Computed values

Al₃As₄Ga in P-43m, +3% biaxial strain in the (001) plane by PET-OMat-S+D3(BJ) (machine-learned potential) -> volume 23.5 Å³/atom
In2SnSTe2 in P3m1 by HSE -> energy of formation -0.32 eV/atom
CdInAsS in R3m, +0.75% uniaxial strain along [0001] by HSE -> volume 27.2 Å³/atom
Ti3InGa2 in P4/mmm by LDA -> volume 15.7 Å³/atom
BiBr₃Cl₃HgK in P1 by GGA-PBEsol (remark: doubtful: it relaxed to a cell whose proportions differ from the given one's by over 8%; without LO-TO splitting) -> top optical phonon 232 cm-1
Ti2PtNiCu2Al2 in P-4m2 by HSE -> calculated band gap 0.00 eV
RbBi2 in Fd-3m by GGA-PBEsol -> energy of formation -0.31 eV/atom
W2IrCo in I4/mmm by MS-B86bl -> energy of formation -0.12 eV/atom
BrCa₂CdI₅ in Cm by HSE06+D3(BJ) -> hole mass (harmonic mean over directions) 0.656 m_e, shear modulus (Hill average) 9.22 GPa, Young's modulus (Hill average) 23.58 GPa, highest zone-centre vibration of the computed cell 223.2 cm⁻¹, energy of mixing from Ca2CdI6 and Ca2CdBr6 in the C2/m structure 2.895 meV/atom, Poisson's ratio (Hill average) 0.278
As₃PRu₂ in Pm by r²SCAN -> lattice constant a 5.358 Å, lattice constant b 2.974 Å, lattice constant c 6.131 Å, density 7.784 g/cm³, mean distance to the nearest neighbour 2.396 Å, mean distance from P to its 4 nearest neighbours 2.379 Å
RbKSe6At2 in R3 by GGA-PBEsol -> volume 44.3 Å³/atom
Pd₃Pt₂ in I4/mmm, +1.5% biaxial strain in the (110) plane by HSE -> lowest optical phonon at the zone centre (negative if imaginary) 57.14 cm⁻¹
MgO₂Zn in Cmmm, -0.75% biaxial strain in the (001) plane by PET-OMAD-S (machine-learned potential) -> volume 12.3 Å³/atom
GaPtRh₂ in P4/mmm by PET-OMat-S (machine-learned potential) -> volume 14.6 Å³/atom
IrMgNbZn in F-43m by SevenNet-0 (machine-learned potential) -> lowest optical phonon at the zone centre (negative if imaginary) 46.08 cm⁻¹
WPtS3Se in P3m1 by r²SCAN+SOC (remark: doubtful: it includes the strain energy of another functional's geometry) -> energy of formation -0.43 eV/atom
GeInSbSe₄ in R3m, +2.25% shear strain between [11-20] and [0001] by r²SCAN+rVV10 -> lowest optical phonon at the zone centre (negative if imaginary) 34.14 cm⁻¹
Ga₂Li₂Se₃Te in C2 by optB88-vdW -> hole mass (harmonic mean over directions) 0.419 m_e
BaO₃Ta in Pm-3m by HSE -> density of states within about 0.4 eV of the Fermi level 0.196 states/eV per atom
HfSe₄Sn₂Te₄Zr in C2/m by rVV10 -> density of states within about 0.4 eV of the Fermi level 0.248 states/eV per atom, shear modulus (Hill average) 16.70 GPa, Young's modulus (Hill average) 42.76 GPa, highest zone-centre vibration of the computed cell 222.1 cm⁻¹, energy of mixing from HfSnSe2Te2 and ZrSnSe2Te2 in the P-3m1 structure 0.178 meV/atom, Poisson's ratio (Hill average) 0.281
CsKScBiSe4 in P2/m by GGA-PBEsol -> hole mass (harmonic mean over directions) 0.711 m_e, shear modulus (Hill average) 22.52 GPa, Young's modulus (Hill average) 56.67 GPa, Poisson's ratio (Hill average) 0.259, longitudinal speed of sound in a polycrystal 3.619 km/s
Ti4MoWC4 in Pm, +1.5% biaxial strain in the (001) plane by PET-MAD-S 1.6 (machine-learned potential) (remark: without LO-TO splitting) -> top optical phonon 649 cm-1
rock-salt GaTe by MS2 -> volume 24.0 Å³/atom; vs expt.: GaTe (C2/m): volume 29.94 Å³/atom (diffraction)
NSYZn in R-3m by PET-OMAD-S+D3(BJ) (machine-learned potential) -> elastic constant C44 9.67 GPa, Poisson's ratio (Hill average) 0.330
BaSrAg2PAs in Imm2 by EV93 -> hole mass (harmonic mean over directions) 0.088 m_e
CsK2Al3Bi3H3 in R3 by WC -> energy of mixing from CsAlBiH and KAlBiH in the P3m1 structure 2.617 meV/atom
AgAlHg₂S₄ in I-42m by LDA -> mean electron mass 0.08 m_e
Br₅ClCs₂Pb in I4mm by GGA-PBEsol -> bulk modulus 11 GPa
CInMo₂ in P-6m2 by GGA-PBEsol -> energy of formation 0.06 eV/atom
monoclinic InSe in C2/m by r²SCAN+rVV10 (remark: doubtful: it includes the strain energy of another functional's geometry) -> energy relative to the R3m structure 15.19 meV/atom
CsScTe₂ in C2/c by HSE -> mean electron mass 1.45 m_e
Sr4SnS5 in R-3m by PBEsol0 -> calculated smallest direct gap 3.048 eV, shear modulus (Hill average) 34.90 GPa, Young's modulus (Hill average) 86.96 GPa, elastic constant C11 100.1 GPa, elastic constant C12 29.78 GPa, elastic constant C13 40.35 GPa